DFT results

1. Sr₄Sc₂C (space group I4₁/amd): SevenNet-l3i5 (machine-learned potential) enthalpy of formation 0.4 eV atom⁻¹
2. AgGaTe2 (space group I-42d), +0.5% uniaxial strain along [110]: PBEsol (remark: doubtful: the gap is so narrow that the bands may be inverted) hole effective mass (harmonic mean over directions) 0.075 m_0
3. cubic CaSiO3 perovskite (space group Pm-3m): HSE06 mean atomic volume 9 Å³ per atom; vs measured: CaSiO3 (P-1): volume 13.23 Å³/atom (diffraction)
4. PtTlSe (space group C2/m): r²SCAN enthalpy of formation -0.4 eV atom⁻¹
5. SnMoS₄ (space group Cm): r2SCAN+rVV10 (remark: doubtful: the gap is so narrow that the bands may be inverted) electron effective mass m* 0.54 m_0
6. W3MoCu2Ru10 (space group P4/mmm): PET-OMat-S (machine-learned potential) bulk elastic modulus 271 GPa
7. Ba₅Sb₂OTe (space group P4/mmm), on the lattice of Ba5Sb2OSe: PBEsol hole effective mass (harmonic mean over directions) 0.181 m_0
8. C₅H₅NTe₃ (space group P-1), -1.2% biaxial strain in the (001) plane: SOGGA calculated bandgap 0.3 eV
9. AgCuCoSn (space group Pmmm), +4.5% shear strain between [010] and [100]: r²SCAN average nearest-neighbor distance ⟨dNN⟩ 2.585 Å, min. Cu–1NN distance 2.585 Å, maximum first-shell Cu–neighbour separation r_max 2.906 Å
10. MgCd₄S₃Te₂ (space group R3m): PET-OMat-S (machine-learned potential) minimum optical phonon frequency ω_min at the Γ point (imaginary modes negative) 22.76 cm⁻¹
11. magnesium germanium phosphide (space group I-42d): OFR2 calculated bandgap 1.5 eV; vs measured: MgGeP2 (sphalerite, F-43m): band gap 2.0 eV
12. Rb₃K₂LiAs₂ (space group R-3m): PBEsol bulk elastic modulus 15 GPa
13. C₃H₆N₆O₅ (space group P2₁/c), at 1.5 GPa: rVV10 (remark: doubtful) hole effective mass (harmonic mean over directions) 6.978 m_0
14. C₄H₁₀F₄SnS₂ (space group P2₁/c): r2SCAN+D3(BJ) electron effective mass m* 2.66 m_0
15. copper (space group Fm-3m), +3% uniaxial strain along [001], other dimensions held: HLE17 calculated bandgap 0.0 eV; vs measured: unstrained Cu (Fm-3m): band gap 0 eV (a metal, no gap)
16. LiH₂I (space group P2₁/m), -0.75% biaxial strain in the (001) plane: r2SCAN+D3(BJ) strain-induced change in total energy 0.451 meV/atom, half-trace of the in-plane stress tensor (compression negative) -0.295 GPa